Zr5Ru4Cu (space group P4/mmm), (110) surface, 9.1 Å film by DFT-r2SCAN -> mean nearest-neighbour distance 2.709 Å, geometric slab thickness excluding atomic radii 7.023 Å, min. internuclear distance 2.621 Å
tetragonal ScHfTaO6 (space group P4_2nm), Va_{Sc}^{0}, simulation box of 36 atoms by DFT-r2SCAN -> mean outward NN displacement Δr around the defect 0.155 Å, largest atomic shift in the host crystal 0.178 Å
tetragonal ordered MgSe0.5Te0.5 (space group I-42d) by DFT-PBEsol -> bulk modulus B 42 GPa
MnCuO2 (space group I4122) by SevenNet-l3i5 (machine-learned potential) -> bulk modulus B 128 GPa [experiment: MnCuO2 (monoclinic distorted delafossite, C2/m): bulk modulus = 116 GPa (powder, synchrotron XRD in diamond anvil cell)]
tetragonal Sc5PdGa4 (space group P4/mmm) by DFT-PBEsol -> density of states N(E) averaged over approximately EF ± 0.2 eV 0.434 states/eV per atom
orthorhombic NaBiHf2O6 (space group Imm2) by DFT-HSE06 -> calculated largest eigenvalue gap in the neighborhood of the Fermi level 4.179 eV, calculated HOMO-LUMO energy gap ΔEHL 4.179 eV
RbInMo2O8 (space group P-3m1), F substituting for O (1-fold site), 1 in 24 by DD-PBE0 (remark: doubtful: differences from other cells or methods may come from unequal k-meshes, smearings or other settings) -> maximum local spin moment 0.471 Bohr magnetons
cubic V2WFe (space group Fm-3m), (110) surface plane, 8.3 Å thick film by DFT (LDA) -> E_vac − EF 4.6 eV